r2SCAN+rVV10 run on RbTaCl6 (space group F-43m) finished: heat of formation = -1.87 eV atom⁻¹; vs experiment: RbTaCl6 (phase not stated): formation enthalpy -1363.9 kJ/mol, or -1.767 eV/atom (single crystal, 298 K)
r2SCAN+rVV10 run on SrB2C2 (space group I4/mcm) finished: heat of formation = -0.39 eV atom⁻¹
DFT-r2SCAN run on hexagonal Re4 Tc1 (space group P63/mmc) finished: heat of formation = 0.01 eV atom⁻¹
r2SCAN+rVV10 run on orthorhombic Ba2 Pt3 (space group Cmce) finished: heat of formation = -0.88 eV atom⁻¹
HSE06+D3 run on rhombohedral chromium(III) oxyhydroxide (CrO(OH)) (space group R3m) finished: heat of formation = -1.91 eV atom⁻¹; vs experiment: Cr2O3(H2O) (phase not stated): formation enthalpy -358 kcal/mol (298 K)
r2SCAN+rVV10 run on RbW2SbO8 (space group Cc) finished: heat of formation = -2.19 eV atom⁻¹
DFT-r2SCAN run on cubic Bi1 Pt1 Sc1 (space group F-43m) finished: heat of formation = -1.06 eV atom⁻¹
r2SCAN+rVV10 run on NaRaF3 (space group P4/mbm) finished: heat of formation = -3.63 eV atom⁻¹
DFT-r2SCAN run on tetragonal Co1 Ge2 La1 Si1 (space group I4mm) finished: heat of formation = -0.57 eV atom⁻¹
DFT-r2SCAN run on triclinic Cs8 F21 Sb1 Zr4 (space group P1) finished: heat of formation = -3.45 eV atom⁻¹
r2SCAN+rVV10 run on CaNb2O6 (space group Pbcn) finished: heat of formation = -3.17 eV atom⁻¹; vs experiment: formation enthalpy -2664 kJ/mol (powder, 298.15 K)
DFT-r2SCAN run on LiMgIrH6 (space group F-43m), no spin finished: heat of formation = -0.49 eV atom⁻¹
DFT-r2SCAN run on tetragonal Ca2 F18 Pb7 (space group P42/mnm) finished: heat of formation = -2.92 eV atom⁻¹
r2SCAN+rVV10 run on Ag2CdTiS4 (space group I-4) finished: heat of formation = -0.77 eV atom⁻¹
DFT-r2SCAN run on rhombohedral C4 Ti3 W1 (space group R-3m) finished: heat of formation = -0.75 eV atom⁻¹
DFT-r2SCAN run on monoclinic F1 H5 O2 (space group C2) finished: heat of formation = -1.21 eV atom⁻¹
DFT-r2SCAN run on orthorhombic Ag1 Cl1 Cs1 I1 (space group Cmc21) finished: heat of formation = -1.25 eV atom⁻¹
r2SCAN+rVV10 run on rhombohedral Pb5 Se1 Te4 (space group R-3m) finished: heat of formation = -0.52 eV atom⁻¹
DFT-r2SCAN run on Ra4IrPt (space group R-3m) finished: heat of formation = -0.33 eV atom⁻¹
DFT-r2SCAN run on orthorhombic B2 Mo1 Re1 (space group Amm2) finished: heat of formation = -0.32 eV atom⁻¹
DFT-r2SCAN run on trigonal Be2 H2 Th1 (space group P-3m1) finished: heat of formation = -0.33 eV atom⁻¹
DFT-r2SCAN run on tetragonal Ba1 Ni2 O6 Sm1 (space group P4/mmm) finished: heat of formation = -2.10 eV atom⁻¹
r2SCAN+D4 run on orthorhombic bismuth tungsten oxide (Bi2WO6) (space group Fmm2) finished: heat of formation = -1.88 eV atom⁻¹; vs experiment: Bi2WO6 (Pca21): formation enthalpy -1441 kJ/mol (oxide-melt solution calorimetry)
DFT-r2SCAN run on trigonal Be1 Ge1 Li4 Si2 (space group P3m1) finished: heat of formation = -0.16 eV atom⁻¹
DFT-r2SCAN run on tetragonal Cu1 Ge1 Sn2 Sr1 (space group I4mm) finished: heat of formation = -0.33 eV atom⁻¹
DFT-r2SCAN run on hexagonal B7 Ru5 (space group P-6m2) finished: heat of formation = -0.36 eV atom⁻¹
DFT-r2SCAN run on monoclinic O19 Sr7 W4 (space group C2) finished: heat of formation = -2.95 eV atom⁻¹
r2SCAN+rVV10 run on AlSnO(BO3) (space group Pnma) finished: heat of formation = -2.59 eV atom⁻¹
DFT-r2SCAN run on hexagonal Ba3 Ga1 N3 (space group P63/m) finished: heat of formation = -0.70 eV atom⁻¹
DFT-r2SCAN run on TaMoB4 (space group P6/mmm) finished: heat of formation = -0.48 eV atom⁻¹
DFT-r2SCAN run on rhombohedral Mg2 Mo5 N9 Zn2 (space group R3m) finished: heat of formation = -0.69 eV atom⁻¹
r2SCAN+rVV10 run on tetragonal Br2 Sr3 Tl2 (space group I4/mmm) finished: heat of formation = -1.26 eV atom⁻¹